o-LuMnO3 | r²SCAN+U+rVV10 | volume per atom: 10.9 A^3/atom; vs measured: LuMnO3 (P63cm): volume = 12.04 Å³/atom (diffraction)
Ga2SiSe4 in I222, orthorhombic | r2SCAN | volume per atom: 26.9 A^3/atom